First-principles data

BiSbIn2O6 [Pmn21] | DFT (r2SCAN) | static dielectric constant κ 28.0
Ba6Se3TeS2 [C2/m], ε_biax = -3% in the (001) plane, all other strains zero | DFT (PBEsol) | static dielectric constant κ 13.9
Rb2K2Na4SeS3 [I4mm] | DFT (r2SCAN) | static dielectric constant κ 8.4
Ca4SeTe3 [Cmmm], uniaxial strain ∥ [010]: -3% | DFT (r2SCAN) | static dielectric constant κ 11.8
In2Ga2AlP5 [Imm2] | DFT (PBEsol) | static dielectric constant κ 12.8
BaYF5 [P4/mmm], -0.75% (001) biaxial strain | DFT (r2SCAN) | static dielectric constant κ 11.3
SrIn2O4 [Pnma], +2.4% uniaxial strain along [001] | DFT (r2SCAN) | static dielectric constant κ 13.4 [observed: unstrained SrIn2O4 (Pnma): static permittivity 12.3 (polycrystal, 96.5% dense, microwave dielectric measurement)]
Zn5Se2Te3 [I-4m2] | DFT (PBEsol) (remark: doubtful) | static dielectric constant κ 11.3
HfZrGe2O8 [I-4m2], ε_biax = +3% in the (100) plane, all other strains zero | DFT (r2SCAN) | static dielectric constant κ 18.3
PbCd2STe2 [P3m1] | DFT (PBEsol) (remark: doubtful) | static dielectric constant κ 13.6
KNbO3 (potassium niobate) [Amm2], -1.2% (001) biaxial strain | DFT (PBEsol) | static dielectric constant κ 55.7 [observed: unstrained KNbO3 (Amm2): static permittivity 700 (293 K, approximate value)]
CaPtWO6 [P312] | DFT (PBEsol) | static dielectric constant κ 15.7
BeInAlSe4 [I-4] | DFT (r2SCAN) | static dielectric constant κ 9.1
BaAu2O2 [I41/amd] | r2SCAN+D3(BJ)-ATM | static dielectric constant κ 17.3
ScNbO4 (scandium niobate) [F-43m] | DFT (PBEsol) | static dielectric constant κ 4.8
ZnS [R3m], on the lattice of ZnSe | DFT (PBEsol) | static dielectric constant κ 11.5 [observed: unstrained ZnS (phase not stated): static permittivity 8.7 (polycrystal, static (0 Hz))]